Calculated properties

r2SCAN gives ZrSi2O6 (C222) (+3.6% biaxial strain in the (001) plane) a computed energy band gap of 5.40 eV.

r2SCAN+rVV10 gives CrSb2F12 (P-1, #2) an enthalpy of formation of -2.57 eV per atom.

PBEsol gives ε-Cu3Sn (Pmmn) (-2% uniaxial strain along [001]) an atomic volume of 13.8 Å^3/atom. When unstrained Cu3Sn (Pmmn) is measured, the volume is 14.05 Å³/atom (diffraction).

PBE gives Zr3N (P6_322, #182) (at the lattice parameters of Zr3C) an electronic density of states near the Fermi level (within about 0.2 eV) of 0.631 states/eV per atom.

r2SCAN gives Cu2Mn3NbO8 (P6_3mc, #186) a magnetic moment of 0.86 μB per atom.

PBEsol predicts that In2Ga2SbBi3 (Pm, #6) (remark: doubtful) has an electronic density of states near the Fermi level (within about 0.2 eV) of 0.279 states/eV per atom.

PBEsol gives RbAu3NI (P3m1, #156) an atomic volume of 28.3 Å^3/atom.

MACE-MPA-0 (machine-learned potential) gives zinc-blende ZnSe (+2% strain along [111], no Poisson relaxation) an E_strain of 3.103 meV atom⁻¹ and a σ_uniaxial (tensile > 0) of 2.062 GPa.